V3S2Te4 (P3m1), spins ferromagnetic by r2SCAN+rVV10 → DOS within ~0.4 eV of EF 0.445 states/eV per atom, spin polarization P close to the Fermi level 5.48 %, largest on-site spin moment 1.302 μB
RbNaZnTe2 (C2/c) by mBEEF (remark: doubtful: it includes the strain energy of another functional's geometry) → formation enthalpy -0.92 eV per atom
Zn2ScAl3O8 (Cm) by r²SCAN → formation enthalpy -2.92 eV per atom
Mo2NiPt (Pmm2), at 6 GPa by r²SCAN → atomic volume 13.8 Å3/atom
NaLiHfF6 (P312) by HSE06 → calculated band-gap energy 10.08 eV
wurtzite GaP (P63mc), +1.5% shear strain between [1-100] and [0001] by B1WC → calculated band-gap energy 2.19 eV; vs measured: GaP (wurtzite, P63mc): band gap = 2.13 eV (nanostructure, 4 K)
BeZnHg4S2Se4 (Cm) by PET-OMat-S (machine-learned potential) → atomic volume 25.4 Å3/atom
Ba2WGaO6 (Fm-3m) by LDA → formation enthalpy -2.76 eV per atom
CrCu2 (I4/mmm) by MACE-MPA-0 (machine-learned potential) (remark: not the ground state; without LO-TO splitting) → top zone-centre optical mode 195 cm⁻¹
V4C2SnPb (P-6m2) by PBEsol → atomic volume 13.6 Å3/atom
FeCo2Sn (P4/mmm) by PBEsol → DOS within ~0.2 eV of EF 0.924 states/eV per atom, average Fermi velocity 2.416 10⁵ m/s, spin polarization P close to the Fermi level -57.01 %, largest on-site spin moment 2.779 μB, MAE (positive for easy axis) -0.073 meV atom⁻¹, E_MCA/V (easy axis positive) -0.907 MJ/m³
C2H8ZnN2O4Te2 (P2_1/c), at 8 GPa by HLE16 (remark: doubtful) → harmonic mean of the directional hole effective masses 1.052 m_0
GeAsSe (Pnna) by r2SCAN+D3(BJ) → atomic volume 25.6 Å3/atom; vs measured: volume = 24.94 Å³/atom (diffraction)
V2WNb2 (R-3m), on the lattice of V2WMn2 by MACE-MPA-0 (machine-learned potential) → shear modulus (VRH average) 48.82 GPa, aggregate Young's modulus Y (VRH) 140.8 GPa, elastic modulus C11 492.0 GPa, elastic modulus C12 381.6 GPa, elastic modulus C13 376.7 GPa, elastic modulus C33 429.8 GPa
ScO2 (I41/amd) by vdW-DF2 → DOS within ~0.2 eV of EF 1.532 states/eV per atom, relative total energy (C2/m phase taken as zero) 318.5 meV atom⁻¹
ScInPbI6 (P312) by r²SCAN → harmonic mean of the directional hole effective masses 1.353 m_0, shear modulus (VRH average) 4.80 GPa, aggregate Young's modulus Y (VRH) 12.90 GPa, elastic modulus C11 24.72 GPa, elastic modulus C12 15.39 GPa
hexagonal La2O2S (P-3m1), -3% uniaxial strain along [1-100] by HSE06 → calculated direct gap Eg,dir 4.287 eV
BeZrIrAl (F-43m) by LAK → atomic volume 15.2 Å3/atom
CoPS (Pca21) by LDA (remark: doubtful) → harmonic mean of the directional hole effective masses 0.511 m_0
CrTe2 (C2/m), spins up-up-down by r²SCAN → DOS within ~0.4 eV of EF 0.486 states/eV per atom, spin polarization P close to the Fermi level 10.71 %, largest on-site spin moment 2.759 μB
cubic perovskite RbCdF3 by r²SCAN (remark: doubtful) → harmonic mean of the directional hole effective masses 1.038 m_0
RbKH2S2O6 (P1), +3% uniaxial strain along [001] by ωB97X → calculated band-gap energy 11.46 eV
Zn7S5Se2 (C2/m) by mBEEF → DOS within ~0.4 eV of EF 0.095 states/eV per atom
BaGe4O9 (P321) by r²SCAN → static εr 10.5